GFN1-xTB (tight binding) gives ordered PbSe₀.₅Te₀.₅ [Pmm2, no. 25] a cell volume per atom of 29 Å³/atom.
r²SCAN gives BeK₃P₂Rb [R3m, no. 160] a cell volume per atom of 33 Å³/atom.
r²SCAN predicts that AlCuRu₂ [P4/mmm, no. 123] has a cell volume per atom of 13 Å³/atom.
HSE06 predicts that ordered Ta₀.₇₅Nb₀.₂₅CoGe [P4̄3m, no. 215] (+0.5% uniaxial strain along [110]) has a cell volume per atom of 15 Å³/atom.
PET-OMAD-S (machine-learned potential) gives CaAl2Te4 [I422] a cell volume per atom of 30 Å³/atom.
PBEsol gives MgLaLuSiO6 [R3] a cell volume per atom of 11 Å³/atom.
vdW-DF3-opt1 gives ordered W₀.₅Mo₀.₅S₁.₅Se₀.₅ [P3m1, no. 156] (at 4 GPa) a cell volume per atom of 17 Å³/atom.
HSE06 gives AuO₄Sb [I4̄, no. 82] a cell volume per atom of 16 Å³/atom.
r²SCAN gives Al₃NbTa₂Ti₃W₃ [Cmm2, no. 35] a cell volume per atom of 16 Å³/atom.
r²SCAN predicts that Sr4Bi2O [I4/mmm] has a cell volume per atom of 32 Å³/atom.
sX-LDA gives InSbSeTe₂ [P2₁/m, no. 11] a cell volume per atom of 33 Å³/atom.
HSE06 predicts that La5LiS8 [I-4] has a cell volume per atom of 23 Å³/atom.
r²SCAN predicts that PtRb₂Se₂ [Immm, no. 71] has a cell volume per atom of 30 Å³/atom.
r2SCAN+SOC predicts that AgRu₂W [Cmcm, no. 63] has a cell volume per atom of 15 Å³/atom.
rVV10 predicts that NbNi₂TiZn₂ [P3̄m1, no. 164] (at 5 GPa) has a cell volume per atom of 14 Å³/atom.
B1WC predicts that CaSnN2 [I-42d] has a cell volume per atom of 15 Å³/atom.
PET-OMAD-S (machine-learned potential) gives CsYSe2 [R-3m] a cell volume per atom of 31 Å³/atom.
r²SCAN predicts that Ag2HgGeS2Te2 [C2] has a cell volume per atom of 27 Å³/atom.
PET-OMat-S (machine-learned potential) gives orthorhombic B₂Os [Pmmn, no. 59] a cell volume per atom of 9 Å³/atom. When it is measured, the volume is 9.18 Å³/atom (diffraction).
PET-OMAD-S (machine-learned potential) gives Si₇Sn₅ [Cm, no. 8] a cell volume per atom of 27 Å³/atom.
LDA gives ordered Ga₀.₈Al₀.₂P₀.₈Sb₀.₂ [Imm2, no. 44] (-2% biaxial strain in the (001) plane) a cell volume per atom of 21 Å³/atom.
PBEsol predicts that Cu₃La₂Zn [Pmm2, no. 25] has a cell volume per atom of 20 Å³/atom.
PET-MAD-S 1.6 (machine-learned potential) gives ordered In₀.₅Al₀.₅P₀.₇₅Sb₀.₂₅ [R3m, no. 160] a cell volume per atom of 25 Å³/atom.
SevenNet-l3i5 (machine-learned potential) predicts that ordered Mg₀.₅Zn₀.₅Se [R3̄m, no. 166] has a cell volume per atom of 20 Å³/atom.
PBEsol predicts that δ-CW (-3% biaxial strain in the (11-20) plane) has a cell volume per atom of 10 Å³/atom. In the lab, unstrained CW (P-6m2) shows a volume of 10.38 Å³/atom (diffraction).
MACE-MPA-0 (machine-learned potential) gives TaTiW₄ [Cmm2, no. 35] a cell volume per atom of 17 Å³/atom.
r²SCAN gives In5PAsSb3 [R3m] a cell volume per atom of 32 Å³/atom.
PBEsol gives chalcopyrite AgAlTe₂ (at 2 GPa) a cell volume per atom of 29 Å³/atom. Experimentally, AgAlTe2 (I-42d) at ambient pressure has a volume of 29.31 Å³/atom (diffraction).
PBEsol gives CaMg₂Pt₂ [I4/mmm, no. 139] a cell volume per atom of 20 Å³/atom.
HSE12 predicts that AuNiSrZn [R3m, no. 160] has a cell volume per atom of 22 Å³/atom.
r2SCAN+D3(BJ) gives As₃F₄O₄P [P1, no. 1] a cell volume per atom of 16 Å³/atom.
rSCAN predicts that BaLi₂Te₂ [I4/mmm, no. 139] has a cell volume per atom of 29 Å³/atom.